DFT results

Task: estimate the DFT (PBE) result for the zinc cadmium oxide ZnCdO2 [P4/mmm, tetragonal].
Answer: volume 12.1 Å³ per atom

Q: What does PET-OMat-S (machine-learned potential) give for the tungsten ruthenium aluminum silicide W3Ru3AlSi2 [P-62m, hexagonal]?
A: The volume is 14.4 Å³ per atom.

Q: What does DFT (PBEsol) give for Li3NbTeS3 [R3m, rhombohedral]?
A: The volume is 28.8 Å³ per atom.

Q: What does DFT (LDA) give for Cs2PtCl3F3 [Fmm2, orthorhombic]?
A: The volume is 22.8 Å³ per atom.

Q: What does MS2 give for HfZr3N4 [Pm-3m]?
A: The volume is 11.8 Å³ per atom.

Q: What does r²SCAN+D3(BJ)-ATM give for K4CdAsP [R3m]?
A: The volume is 36.4 Å³ per atom.

Task: estimate the PET-MAD-S 1.6 (machine-learned potential) result for intermetallic SrCaHgSn [I-4m2, tetragonal].
Answer: volume 29.9 Å³ per atom

Task: estimate the DFT (PBEsol) result for Al5BO [C2, monoclinic].
Answer: volume 17.8 Å³ per atom

Q: What does SevenNet-l3i5 (machine-learned potential) give for Sn2SiGeO8 [P1, triclinic]?
A: The volume is 19.0 Å³ per atom.

Q: What does PET-MAD-S 1.6+D3(BJ) (machine-learned potential) give for zinc-blende ZnS [F-43m]?
A: The volume is 19.3 Å³ per atom.
In the lab, it shows a volume of 19.09 Å³/atom (diffraction).

Task: estimate the PW91 result for the silver rhenium technetium oxide Ag2ReTcO8 [I-4, tetragonal].
Answer: volume 14.1 Å³ per atom

Task: estimate the DFT (PBE) result for IrO2 [P42/mnm].
Answer: volume 10.8 Å³ per atom
When IrO2 (P42/mnm) is measured, the volume is 10.68 Å³/atom (diffraction).

Task: estimate the DFT (LDA) result for Si5GeC6 [P31m, trigonal].
Answer: volume 10.4 Å³ per atom

Q: What does PET-MAD-S 1.6 (machine-learned potential) give for Sn2GeSeTe2 [P3m1, trigonal]?
A: The volume is 29.9 Å³ per atom.

Task: estimate the DFT (PBEsol) result for MoCo [P4/mmm].
Answer: volume 12.5 Å³ per atom

Q: What does DFT (PBE) give for the strontium lead lanthanum oxide SrPbLa4O8 [Amm2, orthorhombic]?
A: The volume is 18.0 Å³ per atom.

Q: What does DFT (PBEsol) give for intermetallic FePd2Co3Ni3 [P31m, trigonal]?
A: The volume is 11.6 Å³ per atom.

Task: estimate the DFT (PBEsol) result for the yttrium tantalum oxide YTaO4 [P2_1, monoclinic].
Answer: volume 11.7 Å³ per atom
As measured, YTaO4 (P2/c) has a volume of 12.21 Å³/atom (diffraction).

Task: estimate the PET-OMat-S (machine-learned potential) result for the manganese nickel titanium oxide MnNiTi2O6 [R3, rhombohedral] (remark: not the ground state).
Answer: volume 10.8 Å³ per atom

Task: estimate the WC result for the magnesium zinc cadmium telluride Mg3ZnCd2Te6 [Cm, monoclinic].
Answer: volume 33.2 Å³ per atom

Q: What does DFT (r2SCAN) give for the gold lead phosphide Au2PbP2 [Cmcm, orthorhombic]?
A: The volume is 21.2 Å³ per atom.
Measurements on it find a volume of 20.64 Å³/atom (diffraction).

Task: estimate the SevenNet-0 (machine-learned potential) result for W [Im-3m].
Answer: volume 16.2 Å³ per atom
In the lab, W (Im-3m) shows a volume of 15.85 Å³/atom (298 K, diffraction).

Task: estimate the DFT (PBEsol) result for intermetallic RuAl2 [P-3m1, trigonal].
Answer: volume 14.7 Å³ per atom

Task: estimate the DFT (PBE) result for TiTaO4 [I-4m2].
Answer: volume 12.7 Å³ per atom

Q: What does DFT (PBE) give for InGaNAs [R3m, rhombohedral]?
A: The volume is 19.8 Å³ per atom.

Q: What does DFT (PBEsol) give for CuInSeS [Cc]?
A: The volume is 22.4 Å³ per atom.

Task: estimate the DFT (PBE) result for Cs2Ga2Te3S [P1, triclinic].
Answer: volume 41.5 Å³ per atom

Task: estimate the WC result for LiPd2Sb [Fm-3m].
Answer: volume 15.8 Å³ per atom

Q: What does PET-OMat-S (machine-learned potential) give for In3SbP2 [I-4m2, tetragonal]?
A: The volume is 29.6 Å³ per atom.

Q: What does MACE-MPA-0 (machine-learned potential) give for the magnesium cadmium oxide MgCdO2 [P4/mmm, tetragonal]?
A: The volume is 12.0 Å³ per atom.

Q: What does BLYP give for HfZrSi2S2 [Imma, orthorhombic]?
A: The volume is 17.9 Å³ per atom.

Q: What does SevenNet-0 (machine-learned potential) give for Si-II?
A: The volume is 15.3 Å³ per atom.
In experiments on Si (Fd-3m), the volume is 20.02 Å³/atom (298 K, diffraction).